HSE06 predicts that Zn4Cu3 (space group I4/mmm) (remark: doubtful: it relaxed to a cell whose proportions differ from the given one's by over 8%) has a calculated band gap of 0.0 eV.

HSE06 predicts that CuZnHgBSe<sub>4</sub> (space group I-4, no. 82) (uniaxially strained by +1% along [100]) has a calculated band gap of 1.3 eV.

PBEsol gives Co2Cu4Al (space group C2/m) (-3% biaxial strain in the (001) plane) a calculated band gap of 0.0 eV.

MS1 predicts that γ-TiCu (space group P4/nmm, no. 129) (+1.5% [001]/[100] shear strain) has a calculated band gap of 0.0 eV.

HSEsol predicts that TaW<sub>4</sub>Cr<sub>4</sub> (space group I4/mmm, no. 139) has a calculated band gap of 0.0 eV.

HSEsol predicts that Si<sub>3</sub>GeC<sub>2</sub> (space group Cmc2<sub>1</sub>, no. 36) has a calculated band gap of 1.8 eV.

r2SCAN gives Cs<sub>2</sub>HfClBr<sub>5</sub> (space group I4mm, no. 107) a calculated band gap of 3.7 eV.

BLYP predicts that ZrTi<sub>2</sub>N<sub>3</sub> (space group I4/mmm, no. 139) (uniaxially strained by -2.25% along [110]) has a calculated band gap of 0.0 eV.

PBEsol gives Zr<sub>6</sub>GeSb (space group Pm-3, no. 200) (using the Nb<sub>6</sub>GeSb cell parameters) a calculated band gap of 0.0 eV.

HSE06 predicts that MgCdHfO<sub>4</sub> (space group Imma, no. 74) (using the MgZnHfO<sub>4</sub> cell parameters) has a calculated band gap of 4.8 eV.

r2SCAN gives Zn<sub>2</sub>ScPN<sub>4</sub> (space group I-4, no. 82) a calculated band gap of 2.6 eV.

HSE06 predicts that HgPbF<sub>6</sub> (space group R-3, no. 148) has a calculated band gap of 3.1 eV.

r2SCAN predicts that Ba<sub>3</sub>LiMg<sub>4</sub> (space group P4/mmm, no. 123) has a calculated band gap of 0.0 eV.

HSE06 gives Pb<sub>2</sub>GeCl<sub>6</sub> (space group C2/m, no. 12) (using the Pb<sub>2</sub>GeBr<sub>6</sub> cell parameters) a calculated band gap of 3.3 eV.

LDA (VWN) predicts that Ni<sub>3</sub>In (space group P6<sub>3</sub>/mmc, no. 194) has a calculated band gap of 0.0 eV. In experiments on it, the band gap is 0 eV (a metal, no gap).

HISS predicts that Sc<sub>5</sub>PdGe<sub>4</sub> (space group P4/mmm, no. 123) has a calculated band gap of 0.0 eV.